Simulation summary

[LDA] NbNi4 (I4/m): cell volume per atom = 11 Å³/atom
[PBEsol] Al3BNP3 (Cm), at 6 GPa: cell volume per atom = 15 Å³/atom
[r2SCAN] Ba₃HfO₉TiZr (P3m1): cell volume per atom = 14 Å³/atom
[PBEsol] BIn₃N₃P (P3m1): cell volume per atom = 15 Å³/atom
[r2SCAN+SOC] NaGaIn2Cl6 (R-3): cell volume per atom = 26 Å³/atom
[rev-vdW-DF2] F₅PdRb₂ (P4/mmm): cell volume per atom = 20 Å³/atom
[LDA] AgCuBr6 (P312): cell volume per atom = 24 Å³/atom
[WC] AlFe₄GaZr₄ (C2/m): cell volume per atom = 16 Å³/atom
[r2SCAN+D3(BJ)-ATM] AgBr₆LiSn₂ (R3): cell volume per atom = 30 Å³/atom
[r2SCAN] ordered Al₀.₇₅Ga₀.₂₅ (Pm3̄m): cell volume per atom = 16 Å³/atom
[HSE06] In4GaP4As (I-4m2), at 2 GPa: cell volume per atom = 24 Å³/atom
[OFR2] AlTiZr₂ (P4/mmm): cell volume per atom = 20 Å³/atom
[PBEsol] CaGeSe2 (R-3m): cell volume per atom = 24 Å³/atom
[WC] cubic Na₂S: cell volume per atom = 23 Å³/atom [observed: volume 23.39 Å³/atom (diffraction)]
[rVV10] BiSe₃Tl (R3m): cell volume per atom = 29 Å³/atom
[SevenNet-0 (machine-learned potential)] CuF₆Ge (P1̄), -0.5% biaxial strain in the (001) plane: cell volume per atom = 13 Å³/atom